Formula & Space group & System & Method & Remark & Result & experiment \\
\hline
MnCr2VTe6 & R-3 & (2-1-13) surface & r2SCAN meta-GGA & - & E_surf 0.46 J/m² & - \\
ZrTiGe2N5 & R3m & - & r2SCAN meta-GGA & - & magnetization M 0.00 Bohr magnetons per atom & - \\
orthorhombic B4C & Cmc21, no. 36 & - & diffusion Monte Carlo on cohesion (with LDA's fixed nodes) & - & diffusion Monte Carlo cohesive energy 6.46 eV/atom & B4C (rhombohedral, R-3m): cohesive energy 6.36 eV per atom (atomization energy from thermochemical data at 298 K) \\
hexagonal CoRu & P63/mmc, no. 194 & - & r2SCAN meta-GGA & - & crystal density 10.69 g/cc; cohesive energy of the solid 5.28 eV/atom; electronic DOS g(EF) 1.005 per eV per atom & - \\
monoclinic NaNiO2 & C2/c, no. 15 & - & r2SCAN meta-GGA & - & maximum spin polarization of the current over all directions 0.00 %; largest altermagnetic band splitting 0.00 eV; average altermagnetic spin splitting 0.000 eV; energy of the lowest non-altermagnetic order relative to the lowest altermagnetic order -0.6 meV per magnetic atom & - \\
Y2Ni2S5 & R32 & - & r2SCAN+rVV10 & the magnetic order is undecided & magnetization M 0.06 Bohr magnetons per atom & - \\
tetragonal GeO2 & I41/amd, no. 141 & - & DD-RSH-CAM with spin-orbit coupling & - & theoretical electronic band gap 6.10 eV & GeO2 (rutile, P42/mnm): band gap 4.68 eV \\
La2VTe5 & P4/mmm & - & r2SCAN+rVV10 & - & crystal density 6.62 g/cc; signed distance to the hull of all other phases (positive above) 126 meV atom⁻¹; cohesive energy of the solid 4.50 eV/atom; electronic DOS g(EF) 0.17 per eV per atom & - \\
hexagonal SrLaNi8B2 & P6/mmm, no. 191 & - & PBEsol+DMFT at 600 K with a fixed double counting, paramagnetic & - & charge gap of the paramagnetic DMFT solution 0.0 eV; DMFT mass renormalization 1.40; linear specific-heat coefficient γ (DMFT, per f.u.) 13.8 mJ/(mol K²); largest DMFT instantaneous local moment m_inst along the spin quantisation axis 1.01 Bohr magnetons; largest dynamically screened local magnetic moment along a single axis in the paramagnetic phase (DMFT) 0.10 Bohr magnetons & - \\
monoclinic CeCuSe2 (011) & P21/c, no. 14 & - & r2SCAN meta-GGA & - & E_surf 0.45 J/m² & - \\
monoclinic PdIn2GeTe5 & P21, no. 4 & - & r2SCAN+rVV10 & - & crystal density 6.25 g/cc; signed distance to the hull of all other phases (positive above) 54 meV atom⁻¹; cohesive energy of the solid 3.23 eV/atom; electronic DOS g(EF) 0.09 per eV per atom & - \\
monoclinic NbV2O6 & Pc, no. 7 & - & r2SCAN+U & - & crystal density 5.02 g/cc & - \\
orthorhombic Ca3Ti3Cu4 & Pmmn, no. 59 & - & r2SCAN meta-GGA & - & theoretical electronic band gap 0.00 eV & - \\
orthorhombic ScNi4Si3 & Amm2, no. 38 & - & r2SCAN meta-GGA & - & atomic volume 12.5 Å³ per atom & - \\
rhombohedral Cd2Sn3S4 & R-3m, no. 166 & - & r2SCAN meta-GGA & - & magnetization M 0.00 Bohr magnetons per atom & - \\
monoclinic FeSeF7 & P21/c, no. 14 & - & r2SCAN+U+rVV10 & - & crystal density 3.63 g/cc; signed distance to the hull of all other phases (positive above) 26 meV atom⁻¹ & - \\
orthorhombic Na3AgPdPtSe4 & Pmn21, no. 31 & - & r2SCAN+rVV10 & - & theoretical electronic band gap 0.59 eV & - \\
CuZr2MoN4 & P321 & - & r2SCAN meta-GGA & - & crystal density 6.44 g/cc; signed distance to the hull of all other phases (positive above) 217 meV atom⁻¹; cohesive energy of the solid 6.01 eV/atom; electronic DOS g(EF) 0.22 per eV per atom & - \\
orthorhombic Na2BeO2 & Ibam, no. 72 & compare: mixture & RPBE & - & V0 (RPBE) 11.10 Å³ per atom; RPBE formation energy -1.745 eV/atom & Na2BeO2 (P21): volume 11.89 Å³/atom (diffraction) \\
La3ScGe3 & R3c & - & r2SCAN meta-GGA & - & magnetization M 0.00 Bohr magnetons per atom & - \\
rhombohedral Th3Sb3As (41-50) & R3c, no. 161 & - & r2SCAN+rVV10 & may be polar & E_surf 1.22 J/m² & - \\
monoclinic Sc3C4 & C2/m, no. 12 & - & r2SCAN meta-GGA & - & formation enthalpy -0.55 eV/atom & - \\
rhombohedral W7Mo & R-3m, no. 166 & - & r2SCAN+DMFT at 600 K with a fixed double counting & - & magnetic-ion PDOS normalized to the total DOS at the poorer DMFT gap edge (0 when the gap is absent or determined by a wide band) 0.00 % & - \\
rhombohedral P4S3 & R3m, no. 160 & - & r2SCAN+rVV10 & - & K0 10 GPa & P4S3 (α, Pnma): bulk modulus 5.9 GPa (298 K, isothermal) \\